* SbCl3F6 in P2/c, monoclinic: r²SCAN+D4 V/N 17.5 A^3/atom [experimental value: SbCl3F6 (Cmce): volume 18.11 Å³/atom (130 K, diffraction)]
* Ca3AuN in Pm-3m, cubic: r²SCAN+rVV10 density 5.02 g/cm3, energy relative to the most stable decomposition products 29 meV atom⁻¹, cohesive energy E_c 3.90 eV/atom, total density of states (TDOS) at E_F 0.48 per eV per atom